First-principles data

With DFT-HSE06, we obtain for half-Heusler ZrPdSn a calculated band gap of 0.66 eV.

When CsSnCl3 (Pm-3m) is measured, the optical gap is 2.83 eV (at room temperature, by diffuse reflectance, on a powder). Calculations on cubic CsSnCl3 in Pm-3m with DD-RSH-CAM with spin-orbit coupling yield a calculated band gap of 1.20 eV.